First-principles data

[revTPSS] RbPb2Cl5 in P2_1/c: volume per atom = 28.7 Å3/atom
[MS2] zircon-type HoPO4: volume per atom = 11.7 Å3/atom [lab value: volume = 11.86 Å³/atom (diffraction)]